HfZrO4 (P-4m2) (-3% biaxial strain in the (001) plane, other dimensions held) was studied in DFT-PBEsol, where its lowest zone-centre optic mode frequency (negative when imaginary) equals 137.9 cm⁻¹ and its average high-frequency dielectric constant equals 5.390. ReTaS4 (P-6m2) was studied in DFT (LDA) (remark: doubtful: it includes the strain energy of another functional's geometry), where its ΔE_f equals -0.87 eV per atom. Within HSE06+D3(BJ), Hg3SeTe2 (C222) is found to have a calculated bandgap of 0.00 eV. Within DFT-PBEsol, alpha-AlAsO4 is found to have a ρ_calc of 3.304 g cm⁻³, a mean nearest-neighbour distance of 1.706 angstrom, a cell parameter a of 5.050 angstrom, a cell parameter along the c axis of 11.33 angstrom and a mean distance d_avg of the 4 nearest atoms from the Al site of 1.759 angstrom. In the lab, AlAsO4 (P3121) shows a density of 3.32 g/cm³ (alarsite) and a = 5.06 Å. cadmoselite (CdSe) was studied in r2SCAN+SOC (remark: without LO-TO splitting), where its highest-frequency Γ mode without LO–TO splitting equals 184 cm⁻¹. Within DFT (LDA), LiInO2 (I41/amd) (at 20 GPa) is found to have an effective mass of electrons of 0.36 m_0. ZnHF (F-43m) was studied in DFT-PBE, where its volume per atom equals 10.2 A^3/atom. Within PET-OMat-S+D3(BJ) (machine-learned potential), Ga4Te3S (P3m1) (-3% biaxial strain in the (0001) plane, other dimensions held) is found to have a lowest zone-centre optic mode frequency (negative when imaginary) of 21.34 cm⁻¹. Within PET-OMat-S+D3(BJ) (machine-learned potential), Mo4S4SeTe3 (Pm) is found to have a ΔE_f of -0.69 eV per atom. Within r2SCAN+rVV10, CuNd2O4 (I4/mmm) is found to have a density of states within about 0.2 eV of the Fermi energy of 0.432 states/eV per atom, a spin polarisation near the Fermi level of 81.14 % and a largest on-site spin moment of 2.584 Bohr magnetons. Measurements on CuNd2O4 (I4/mmm) find an ordered moment of 1.3 μB (for Nd, roughly, at 0.4 K, by neutron scattering, on a single crystal). Within DFT-PBE, Al2CuNi (R3m) (on the lattice of NiAgAl2) is found to have a bulk resistivity × MFP, c direction of 11.49 10⁻¹⁶ Ω m². Within GFN1-xTB (tight binding), PbGe7 (Pmm2) is found to have a density of states within about 0.2 eV of the Fermi energy of 0.051 states/eV per atom, a Voigt–Reuss–Hill shear modulus of 27.10 GPa, a Hill Young's modulus E_H of 71.21 GPa, a Poisson's ratio (Voigt–Reuss–Hill average) of 0.314, a longitudinal sound velocity v_l (polycrystalline) of 4.191 km s⁻¹ and a transverse wave speed c_T in a polycrystalline solid of 2.183 km s⁻¹. GaAl2InS6 (Cm) was studied in HSE06@PBE, where its calculated bandgap equals 1.79 eV. Within DFT-PBE, MgSc2N2F2 (F-43m) is found to have a calculated lowest direct band-gap energy E_dir of 2.200 eV. Within DFT (LDA), SnHfS4 (P3m1) (+0.75% shear strain between [1-100] and [11-20]) is found to have a hole eff. mass (directional harmonic avg.) of 0.686 m_0, a strain energy of 0.222 meV per atom and a shearing stress of 0.422 GPa. Within DFT-PBEsol, a 2D form of VSe2 (-1% biaxial strain in its plane) is found to have a lowest zone-centre optic mode frequency (negative when imaginary) of 124.5 cm⁻¹.